Calculated properties

[vdW-DF2] Ir3Pd5 [P4/mmm, tetragonal]: theoretical band gap Eg = 0.00 eV
[PBEsol] Mn3P [P6_322, hexagonal] (remark: not the ground state): volume = 12.7 Å³ per atom [observed: Mn3P (I-4): volume 12.13 Å³/atom (diffraction)]
[HSE06] CsHAs2MoO9 [P21/c]: K0 = 15 GPa
[PBEsol] TaMnPd6 [P4/mmm, tetragonal]: enthalpy of formation = -0.41 eV/atom
[GW (G0W0 from r²SCAN)] C4H20B4Cl2N2O6 [P-1], +2.4% uniaxial strain along [010]: theoretical min. direct gap = 7.209 eV
[HISS] C6H10Cl4N4Pt [P-1, triclinic], at 1 GPa: theoretical min. direct gap = 4.867 eV
[r2SCAN] Hg2Cd3S3Se2 [R3m, rhombohedral]: enthalpy of formation = -0.54 eV/atom
[CHGNet 0.3.0 (machine-learned potential)] brookite (titanium dioxide): volume = 11.0 Å³ per atom [observed: volume 10.72 Å³/atom (diffraction)]
[PBEsol+DMFT] V2CrS4Se2 [P3m1], +2.25% biaxial strain in the (0001) plane: largest local d moment surviving at long times in the paramagnet = 0.533 μ_B, max. instantaneous d moment = 2.065 μ_B, m*/m_band = 1.540
[r2SCAN] MgZn4Se2Te3 [R3m, rhombohedral]: volume = 27.1 Å³ per atom
[GAM] HfV3Al2C2 [P3m1, trigonal]: electronic DOS in a window of about ±0.2 eV centered on the Fermi energy = 0.513 states/eV per atom
[r²SCAN+D3(BJ)] CaZnAsI [R-3m, rhombohedral]: lattice parameter a = 4.205 Å, c lattice constant = 42.49 Å, ρ_calc = 4.705 g cm⁻³, average nearest-neighbor distance = 2.793 Å, minimum distance from Zn to its nearest neighbors = 2.541 Å, first-shell Zn bond distance (max.) = 2.569 Å
[r2SCAN] Au8Ba2Bi3Sb [Pm, monoclinic] (remark: doubtful: it includes the strain energy of another functional's geometry): enthalpy of formation = -0.30 eV/atom
[PBEsol] MnCo3Ga2 [P-3m1, trigonal], +2.4% [1-100] uniaxial strain: magnetization M = 0.73 μ_B/atom
[r²SCAN+rVV10] Pt2NiPdO8 [P-1]: volume = 10.9 Å³ per atom
[PBEsol] tetragonal TlSe [I4/mcm]: volume = 27.5 Å³ per atom [observed: volume 28.02 Å³/atom (diffraction)]
[MACE-MPA-0 (machine-learned potential)] Tl2Cu3Se4 [Fmmm] (remark: doubtful: it relaxed to a cell whose proportions differ from the given one's by over 8%): lowest optical phonon frequency at Γ (imaginary shown as negative) = 16.12 cm⁻¹
[HSE06] Nb8Co [Fmmm, orthorhombic], at 4 GPa: theoretical band gap Eg = 0.00 eV
[mBEEF] L12 CrPd3: electronic DOS in a window of about ±0.4 eV centered on the Fermi energy = 1.060 states/eV per atom, maximum local spin moment = 3.563 μ_B
[TM] ZrTaN2 [Pmma]: electronic DOS in a window of about ±0.2 eV centered on the Fermi energy = 0.409 states/eV per atom
[PET-OMAD-S (machine-learned potential)] K2CdSiTe4 [Fmm2], +1.5% biaxial strain in the (010) plane: volume = 32.3 Å³ per atom
[DD-RSH-CAM] SrTiP2O8 [P-3m1, trigonal]: theoretical band gap Eg = 5.89 eV [observed: SrTiP2O8 (phase not stated): optical gap 3.6 eV (UV absorption edge, UV-Vis absorption)]
[EV93] SnPt2S3Se3 [P3m1, trigonal], -1.6% equibiaxial strain in (0001): theoretical band gap Eg = 0.90 eV
[r2SCAN] B-Ta2O5 [C2/c], +1% biaxial strain in the (001) plane: strain energy = 1.940 meV/atom, half-trace of the in-plane stress tensor (compression negative) = 2.851 GPa